F7 La1 Ru1 in P2_1/c, #14; r2SCAN+rVV10; density 4.43 g/cm3; decomposition energy ΔEd (compound minus competing phases) 117 meV per atom; cohesive energy (E_coh) 4.89 eV atom⁻¹
B3 Nb2 Rh2 in Cmcm, #63; r²SCAN; formation energy -0.56 eV atom⁻¹
Au1 Fe1 Te2 in I-42d, #122; r2SCAN+rVV10; formation energy 0.03 eV atom⁻¹
O5 Ti1 W1 in P-1, #2; r2SCAN+rVV10; formation energy -2.76 eV atom⁻¹
Br2 Cu1 F12 Nb2 in P-1, #2; HSE06; calculated band gap Eg 0.81 eV
Ca1 Po4 Y2 in C2/m, #12; r2SCAN+rVV10; net magnetization 0.00 μB per atom
Cu4 Li1 Mg27 O32 in Pm-3m, #221; r2SCAN+U+rVV10; net magnetization 0.08 μB per atom
Hf1 Nb2 S1 in P4/nmm, #129; r²SCAN; average volume per atom 18.4 Å³ per atom
B5 C36 N5 in P3m1, #156; r²SCAN; net magnetization 0.00 μB per atom
Cs2S in Fm-3m; r²SCAN; average volume per atom 45.3 Å³ per atom [observed: Cs2S (Pnma): volume 39.93 Å³/atom (diffraction)]
Mo1 V1 in Imma, #74, (010) surface; r²SCAN; surface energy per unit area 2.97 J m-2
Be4 Cu1 N3 in R-3m, #166; HSE06; calculated band gap Eg 2.01 eV
O9 V4 Zn1 in P4/n, #85; r2SCAN+U; bulk modulus 109 GPa
Sb4 Si2 Te3 in P-3m1, #164; r2SCAN+D4; calculated band gap Eg 0.00 eV
Mg1 Te1 in I-43m, #217; r2SCAN+rVV10; average volume per atom 41.9 Å³ per atom [observed: Mg1 Te1 (P63mc): volume 33.00 Å³/atom (diffraction)]
RuWO4 in P-421m; r2SCAN+rVV10; density 8.98 g/cm3; cohesive energy (E_coh) 6.22 eV atom⁻¹
CaNb2S6 in P-1; r²SCAN; maximum on-site magnetic moment 0.28 Bohr magnetons; volume magnetization μ0M 0.00 T; unsigned degree of spin polarisation at EF 1 %; E(lowest non-FM order) − E(FM) -11 meV per magnetic atom
Al3 C2 Zr5 in I4/mmm, #139; r²SCAN; density 5.32 g/cm3; decomposition energy ΔEd (compound minus competing phases) 205 meV per atom; cohesive energy (E_coh) 5.98 eV atom⁻¹; electronic DOS g(EF) 0.37 per eV per atom
Al2 As4 Ca3 in C2/m, #12; r2SCAN+rVV10; net magnetization 0.00 μB per atom
Ga1 In1 Ni2 O5 in P2, #3; r2SCAN+U; density 6.53 g/cm3; decomposition energy ΔEd (compound minus competing phases) 63 meV per atom
rhombohedral BiAlO3; r2SCAN+rVV10; average volume per atom 11.0 Å³ per atom
ilmenite NaSbO3 in R-3; r²SCAN; density 4.94 g/cm3; decomposition energy ΔEd (compound minus competing phases) -86 meV per atom; cohesive energy (E_coh) 4.22 eV atom⁻¹ [observed: density 4.82 g/cm³ (brizziite, specific gravity)]
stannite Cu2HgSiTe4 in I-42m, #121; r2SCAN+rVV10; shear modulus of elasticity 24 GPa; modulus of elasticity 63 GPa
Fe4 Ge3 in P-3m1, #164; r²SCAN; formation energy -0.03 eV atom⁻¹
N4 O1 Ti4 in I4/m, #87; r²SCAN; average volume per atom 10.0 Å³ per atom
Pd5 V1 in C2/m, #12; r²SCAN; bulk modulus 181 GPa
tetragonal CsN3 in I4/mcm, #140, (101) surface; r²SCAN; surface energy per unit area 0.21 J m-2
Fe1 Pd6 Rh1 in Fm-3m, #225; r²SCAN; calculated band gap Eg 0.00 eV
N2 Zn1 Zr1 in P6_3mc, #186; HSE06; calculated band gap Eg 2.99 eV
K7 Sb1 Te13 Ti7 in R3, #146; r²SCAN (remark: the magnetic order is undecided); maximum on-site magnetic moment 0.96 Bohr magnetons; volume magnetization μ0M 0.08 T; unsigned degree of spin polarisation at EF 100 %; E(lowest non-FM order) − E(FM) 0.0 meV per magnetic atom
Nb1 O2 in C2/m, #12; r²SCAN; density 6.02 g/cm3; cohesive energy (E_coh) 6.77 eV atom⁻¹; electronic DOS g(EF) 0.302 per eV per atom [observed: Nb1 O2 (tetragonal, I41/a): density 5.9 g/cm³ (theoretical density), cohesive energy 6.9272 eV per atom (0 K)]
Cu2ZnO4 in Fd-3m; r²SCAN; shear modulus of elasticity 70 GPa; modulus of elasticity 186 GPa